| compound | symmetry | case | theory | result | expt. |
|---|---|---|---|---|---|
| AlGa3O4F4 | P-6m2 | - | HSE06 | me* 0.36 m0 | - |
| C2GeSi | P3m1 | - | LDA | DOS near EF (about ±0.2 eV) 0.203 states/eV per atom | - |
| rutile GeO2 | P42/mnm | [110] axis strained uniaxially by +0.8% | HSE06 | calculated energy band gap 3.64 eV | unstrained GeO2 (rutile, P42/mnm): band gap 4.68 eV (10 K, optical absorption) |
| CaMo2O4 | I41/amd | [100] axis strained uniaxially by +3.6% | PBEsol | highest spin magnetic moment among all atomic sites 1.148 μ_B; E_strain 14.45 meV per atom; axial stress under uniaxial loading (tensile positive) 11.17 GPa | - |
| rhombohedral LaFeO3 | R-3c | -3% uniaxial strain along [0001], other dimensions held | r²SCAN-L | DOS near EF (about ±0.2 eV) 0.494 states/eV per atom; spin polarisation of the electronic states near the Fermi level -46.06 %; highest spin magnetic moment among all atomic sites 3.310 μ_B | unstrained LaFeO3 (Pnma): ordered moment 4.6 μB (for Fe) |
| CdAl4As4S | R3m | (10-10) biaxial strain, ε = -0.5% | PBEsol | static dielectric constant 11.3 | - |
| TiZnSb | P4/nmm | - | PBEsol | bulk modulus B 89 GPa | - |
| Zn5S3SeTe | R3m | - | r2SCAN | volume 21.9 Å³/atom | - |
| CaH2 | Fm-3m | - | HSE12 | calculated minimum direct energy gap 4.581 eV | - |
| Cs4H4Se3S | Cm | - | r2SCAN | E_f -0.87 eV per atom | - |
| Ga2AsSb | P-4m2 | (001) biaxial strain, ε = +0.75% | PBEsol | volume 25.8 Å³/atom | - |
| Al | Cmcm | - | optB88-vdW | DOS near EF (about ±0.2 eV) 0.400 states/eV per atom; mean Fermi velocity ⟨vF⟩ 12.42 10⁵ m/s | - |